DFT results

monoclinic ordered In0.5Ga0.25Al0.25Sb (Cm, monoclinic) | PBEsol0 | computed E_gap: 1.25 eV
C (Fd-3m), (110) surface, 5.1 Å film, hydrogen-capped | PBE | E_vac − E_VBM: 3.50 eV
SnGeSi8C10 (C222) | PW91 | conduction-band effective mass: 0.32 m0
trigonal Ge2Sc2Te5 (P-3m1, trigonal) | r2SCAN | computed largest spacing between adjacent energy levels near the Fermi level: 0.723 eV | computed HOMO-LUMO energy gap ΔEHL: 0.723 eV
rhombohedral LaY (R3m, rhombohedral) | PBE | average DOS within approximately ±0.4 eV of the Fermi level: 1.552 states/eV per atom
(111)-oriented AuCu3-type MgPd3 surface, slab thickness = 4.5 Å | EAM (force field) | surface formation energy: 1.01 J m⁻²
rhombohedral ordered Ba0.5Sr0.5Nb3O6 (R3m, rhombohedral) | PBE | average DOS within approximately ±0.4 eV of the Fermi level: 0.409 states/eV per atom
rhombohedral ordered Ga0.5Al0.5Sb0.5As0.5 (R3m, rhombohedral) | WC (remark: doubtful: it includes the strain energy of another functional's geometry) | mixing energy relative to GaAlSb2 and GaAlAs2 in the R3m structure: 18.17 meV atom⁻¹
(100)-oriented tetragonal As2GaIn2N surface (I-4m2, tetragonal), slab thickness = 8.0 Å | PBE+D3(BJ) | electron work function: 4.54 eV
monoclinic iron sulfarsenide (FeAsS) (P2_1/c, monoclinic), (010) face, slab thickness = 14.0 Å | LDA (remark: doubtful: the gap is so narrow that the bands may be crossed or inverted) | computed E_gap: 0.02 eV [observed: bulk FeAsS (P21/c): band gap = 0.78 eV]
SiSn (P3m1), (11-20) surface, 4.3 Å film, hydrogen-capped | LDA (remark: doubtful: it includes the strain energy of another functional's geometry) | surface energy referenced to the bulk and molecular H2: 0.019 J m⁻²
CdCl2-type nickel(II) iodide (R-3m, rhombohedral) | rev-vdW-DF2 (remark: not the ground state) | cell parameter a: 3.918 Å | unit-cell parameter c: 19.55 Å | crystallographic density Dx: 5.990 g/cc | average nearest-neighbor distance: 2.721 Å | average interlayer distance d: 6.518 Å [observed: a = 3.9 Å (rhombohedral layered, hexagonal setting, XRD), density = 5.83 g/cm³ (hexagonal)]
rock-salt lithium fluoride | PBE | cell parameter a: 4.068 Å [observed: a = 4.02 Å (sodium chloride structure, 298 K)]
monoclinic ordered SrIn0.5Al3.5 (C2, monoclinic), neutral strontium vacancy, 30-atom simulation cell | r2SCAN | average nearest-neighbor outward relaxation at the defect site: -0.025 Å | largest host-atom relaxation distance: 0.138 Å
orthorhombic Na2NiO2 (Immm, orthorhombic), neutral antisite sodium on the nickel sublattice, 35-atom simulation cell | r2SCAN | average nearest-neighbor outward relaxation at the defect site: 0.266 Å | largest host-atom relaxation distance: 0.281 Å
rhombohedral Al3CuNiPt (R3m, rhombohedral) | r2SCAN | average DOS within approximately ±0.4 eV of the Fermi level: 0.478 states/eV per atom
D022 niobium trialuminide (I4/mmm, tetragonal) | PBE | average DOS within approximately ±0.2 eV of the Fermi level: 0.131 states/eV per atom
monoclinic O6Si2Sn (C2, monoclinic), nitrogen incorporated on the oxygen sublattice (site 2 of 3), 1/24 substitution | PBEsol | computed largest spacing between adjacent energy levels near the Fermi level: 2.482 eV | computed HOMO-LUMO energy gap ΔEHL: 0.548 eV
trigonal HfPRu (P31m, trigonal), neutral phosphorus vacancy (next to 6 Hf and 3 Ru), 27-atom simulation cell | r2SCAN | average nearest-neighbor outward relaxation at the defect site: -0.079 Å | largest host-atom relaxation distance: 0.220 Å
C15 ZrMo2 (Fd-3m) | PBEsol | average DOS within approximately ±0.4 eV of the Fermi level: 0.625 states/eV per atom
cubic ordered Ba0.5Sr0.5TiO3 (Fm-3m, cubic) | r2SCAN (remark: doubtful: the cell and its end members may not have kept one structure) | mixing energy relative to SrTiO3 and BaTiO3 in the Pm-3m structure: 9.147 meV atom⁻¹
(11-20)-oriented trigonal NiSeTe surface (P3m1, trigonal), slab thickness = 9.3 Å | LDA | surface formation energy: 0.87 J m⁻²
orthorhombic boron nitride (BN) (Fmm2, orthorhombic), nanosheet, 2-layer slab | PBE | E_vac − E_VBM: 5.75 eV
(11-20)-oriented hexagonal C2InSbTi4 surface (P-6m2, hexagonal), slab thickness = 6.4 Å | PBE | surface formation energy: 1.82 J m⁻²